Calculated properties

With SevenNet-l3i5 (machine-learned potential), we obtain for Mg3ZnO4 (P4/mmm) a volume of 9.8 Å³ per atom.
Calculations on Mn<sub>2</sub>Sb (P4/nmm) (alternating spin-up and spin-down (100) planes) with DFT-PBEsol yield a density of states within about 0.2 eV of the Fermi level of 1.118 states/eV per atom.
Calculations on β-Sn<sub>3</sub>N<sub>4</sub> with DFT (LDA) (remark: doubtful) yield a formation energy of 0.02 eV per atom.
With DFT-PBE, we obtain for alpha-NaVO3 (C2/c) (-1% biaxial strain in the (001) plane) a lattice constant a of 10.72 Å, a lattice constant b of 9.690 Å, a lattice constant c of 5.984 Å, a density of 2.770 g/cm³, a mean distance to the nearest neighbour of 1.829 Å and a shortest distance from Na to its first shell of neighbours of 2.351 Å. Experimentally, NaVO3 (C2/c) has a = 10.543, b = 9.458, c = 5.876 Å (powder XRD, on the paper's own axes). Experimentally, unstrained NaVO3 (α, monoclinic, C2/c) has a density of 2.91 g/cm³ (single crystal, directly measured).
Calculations on ordered Ge<sub>0.25</sub>Si<sub>1.75</sub>C (P3m1) with DFT (LDA) yield a density of states within about 0.4 eV of the Fermi level of 0.206 states/eV per atom.
Calculations on SnPb<sub>2</sub>GeF<sub>8</sub> (P4mm) with MS2 yield an electron effective mass of 1.12 electron masses.
Calculations on 1H-CaAlSi (P-6m2) with DFT (r2SCAN) yield a density of states within about 0.2 eV of the Fermi level of 0.324 states/eV per atom and a mean Fermi velocity of 6.793 10⁵ m/s.
With EAM (force field), we obtain for FeMo2 (P-3m1) (P-3m1 order with 50% unlike pairs) an energy relative to the P-3m1 order with 67% unlike pairs of 39.77 meV/atom.